According to PBEsol, La2PtCuAl4 [#38] has a wavenumber of the lowest-lying optical phonon at the Brillouin zone centre (negative if imaginary) of 88.69 cm-1. According to HSE06, Lu3AlO6 [#36] (+1.2% isotropic strain within the (100) plane) has a V/N of 12.7 Å³/atom. At the PBEsol level, ThCr2Ge2 [#139] (external pressure of 2.5 GPa) shows a V/N of 17.4 Å³/atom. According to HSE06, LaZn4Ga2 [#65] (external pressure of 5 GPa) has a calculated band gap of 0.00 eV. According to BEEF-vdW, Y4Pb5Ge [C2/m] has a N(E) within ~0.2 eV of E_F of 0.525 states/eV per atom. According to PBEsol, LaAgOSe [#129] has an E_f of -2.06 eV atom⁻¹. According to r²SCAN, La4GeAsTe2 [#10] (+0.5% isotropic strain within the (010) plane) has a maximum first-shell Te–neighbour separation r_max of 3.342 angstrom and a perpendicular strain ε_⊥ along the (010) normal of -0.350 %. At the r²SCAN level, Cu2CrGeSe4 [#121] shows a net magnetization of 0.50 μB/atom. According to PBEsol, Cd3Hg4STe6 [R3m] has an E_f of -0.24 eV atom⁻¹. At the HSE06 level, Sn2BiScSe2S3 [#8] shows a shortest center-to-vertex distance in the Sc coordination polyhedron of 2.525 angstrom and a maximum first-shell Sc–neighbour separation r_max of 2.876 angstrom. According to optPBE-vdW, Ta6Al7 [#166] ([11-20] axis strained by -3%, remaining dimensions unchanged) has a N(E) within ~0.4 eV of E_F of 0.590 states/eV per atom, an elastic strain energy of 14.36 meV atom⁻¹ and a longitudinal stress in uniaxial tension (+) or compression (−) of -9.762 GPa. At the rMS-RPBEl level, SrAu3Ga2 [P6/mmm] shows a N(E) within ~0.2 eV of E_F of 0.430 states/eV per atom. At the HSE06 level, Ge2SeTe [Pmn21] (+2.4% biaxial strain in the (010) plane, other dimensions held) shows a calculated lowest direct bandgap of 1.168 eV. According to PET-OMat-S (machine-learned potential), ZrPt6Ag [#123] (-1.2% isotropic strain within the (001) plane) has a V/N of 16.1 Å³/atom. At the MACE-MPA-0 (machine-learned potential) level, ScZrBi [#139] shows a wavenumber of the lowest-lying optical phonon at the Brillouin zone centre (negative if imaginary) of 60.69 cm-1. According to r2SCANh, Ba5MgTe5S [#8] has a calculated band gap of 2.41 eV. According to r²SCAN, Au2CdGeSe3Te [#8] has an E_f of -0.21 eV atom⁻¹. At the rev-vdW-DF2 level, PtAlIn [#129] (+2.25% [100] uniaxial strain) shows a V/N of 20.0 Å³/atom. At the PBEsol level, InGaMgO4 [#160] shows a calculated band gap of 2.07 eV. At the r²SCAN level, HgGa2Te2Se2 [#1] shows a transverse sound velocity v_t of the polycrystalline aggregate of 1.756 km s⁻¹ and a Debye characteristic temperature from elastic data of 188.1 K. At the SCAN+rVV10 level, K2Sc2As2O [I4/mmm] (remark: doubtful: it includes the strain energy of another functional's geometry) shows an E_f of -1.73 eV atom⁻¹. At the r²SCAN level, Ba3La6CoIr2 [#162] shows an E_f of -0.32 eV atom⁻¹. According to PBEsol, ordered Mo2Si0.5Ge0.5 [#26] has a wavenumber of the lowest-lying optical phonon at the Brillouin zone centre (negative if imaginary) of 70.22 cm-1. According to r²SCAN, Rh2Ni12CuAg [#65] has an E_f of 0.08 eV atom⁻¹. At the MACE-MPA-0 (machine-learned potential) level, CsAu2P [I41/amd] shows a V/N of 37.2 Å³/atom. According to MS2, ZrWNbC3 [#156] has a V/N of 11.3 Å³/atom. At the SevenNet-l3i5 (machine-learned potential) level, TiNi2 [#71] (remark: doubtful: it relaxed to a cell whose proportions differ from the given one's by over 8%) shows a wavenumber of the lowest-lying optical phonon at the Brillouin zone centre (negative if imaginary) of 193.6 cm-1. At the PET-OMAD-S (machine-learned potential) level, CsRb3Pb2Sn2 [#6] shows an E_f of -0.14 eV atom⁻¹. At the PBEsol+DMFT level, Mn6ZnGeN2 [P4/mmm] shows a largest paramagnetic-state d-shell local moment at long times of 1.937 Bohr magnetons and a largest instantaneous d-shell magnetic moment of 2.624 Bohr magnetons. At the HSE06 level, CuGe2As3 [#9] (external pressure of 2 GPa) shows a calculated lowest direct bandgap of 0.274 eV. According to r²SCAN, SrMnSb2 [#129] (-0.75% isotropic strain within the (001) plane) has a largest on-site spin moment of 4.246 Bohr magnetons, an elastic strain energy of 1.111 meV atom⁻¹ and a direction-averaged in-plane stress σ_ip (positive for tension) of -0.844 GPa. In the lab, unstrained SrMnSb2 (orthorhombic Pnma) shows an ordered moment of 4 μB (single crystal, for Mn, 80 K, single-crystal neutron diffraction). At the SCAN level, Co2Sn3 [#116] (remark: doubtful) shows a spin polarization around the Fermi energy of -28.85 % and a largest on-site spin moment of 1.045 Bohr magnetons.